a (1 1 0)-oriented Co3Ga surface [P4/mmm] was studied in r²SCAN, where its surface energy per unit area equals 1.8 J/m^2.

hexagonal MnPtGa [P63/mmc] was studied in r²SCAN, where its net magnetic moment μ equals 1.4 μB per atom. In the lab, it shows a net moment of 1.1 μB/atom (saturated by a field of about 0.5 T along c, from 2 to 50 K, by magnetometry, on a single crystal).